Simulation summary

formula & symmetry & system & functional & calculated band gap [eV] & experimental value \\
\hline
tetragonal ZrTiO$_4$ & P-4m2 & - & HSE06 & 3.8 & ZrTiO4 (alloy, Pbcn): band gap 3.65 eV (diffuse reflectance at room temperature) \\
cubic PbTiO$_3$ & Pm-3m & initial space group: Pm-3m & LDA & 1.6 & - \\
rhombohedral BiCoO$_3$ & R3c & - & LDA & 0.0 & BiCoO3 (tetragonal perovskite, P4mm): band gap 1.7 eV (powder, soft X-ray emission and absorption) \\
tetragonal Pb$_2$SnGeF$_8$ & P4mm & - & r2SCAN+rVV10 & 3.9 & - \\
tetragonal Ga$_2$PAs & P-4m2 & sheared by +0.75% between the [110] and [001] axes & LDA & 1.0 & unstrained Ga2PAs (alloy, F-43m): band gap 2.0 eV (300 K) \\
orthorhombic HgPNI$_2$ & Amm2 & under 3 GPa & HSE06@PBE & 1.5 & - \\
1T-HfSe$_2$ & - & (0001) in-plane biaxial strain of -1.5% & LAK & 0.6 & HfSe2 (P-3m1): band gap 1.13 eV (n-type) \\
alpha-PbF2 & Pnma & +1% biaxial strain in the (010) plane, other dimensions held & PBE & 4.3 & unstrained PbF2 (CaF2 type, Fm-3m): band gap 5.0 eV (approximate) \\
orthorhombic CsYOS & Pmm2 & - & PBE & 1.5 & - \\
cubic ZrOS & P2$_1$3 & (001) in-plane biaxial strain of +0.75% & HSE06@PBE & 3.7 & - \\
2H-Si & - & uniaxially strained by +1% along [1-100] & PBEsol & 0.2 & unstrained Si (4-layer polytype, P63/mmc): band gap 1.2 eV (optical transmission) \\
cubic La$_3$InO & Pm-3m & at the lattice parameters of Pr$_3$InO & r2SCAN+rVV10 & 0.0 & unstrained La3InO (perovskite, Pm-3m): band gap 0 eV (a metal, no gap) \\
tetragonal Pb$_3$ZrTi$_2$O$_9$ & P4mm & - & HSE06 & 3.1 & - \\
hexagonal Cd$_3$SeTe$_2$ & P6$_3$mc & - & r²SCAN & 0.8 & - \\
trigonal In$_2$GaAlN$_4$ & P3m1 & (11-20) in-plane biaxial strain of +0.5% & HSE06@PBE & 1.5 & - \\
zinc-blende GaAs & F-43m & - & GW (G₀W₀@PBE) & 1.4 & band gap 1.43 eV (sphalerite, at Γ) \\
orthorhombic LiTaO$_3$ & Cmcm & - & HSE06@PBE & 5.5 & LiTaO3 (R3c): band gap 4.71 eV (UV absorption edge) \\
cubic CsTlF$_3$ & Pm-3m & - & PBEsol & 0.0 & - \\
cubic perovskite PbSnO3 & Pm-3m & - & PBEsol & 0.6 & PbSnO3 (Fd-3m): band gap 2.8 eV (powder, UV-vis diffuse reflectance) \\
monoclinic In$_3$Se$_2$S & Cm & - & HSE06@PBE & 1.1 & - \\
LaLuAl2O6 & I-42m & at 3 GPa & HSE06@PBE & 5.6 & - \\
trigonal CuZnS$_2$ & P3m1 & - & r²SCAN & 0.0 & - \\
monoclinic MnPS$_3$ & C2/m & uniaxially strained by +2.25% along [010] & PBE0 & 3.7 & unstrained MnPS3 (monoclinic, C2/m): band gap 3.0 eV \\
rhombohedral ScAlO$_3$ & R32 & R3 chemical order, 29% hetero-pairs & HSE03 & 5.8 & - \\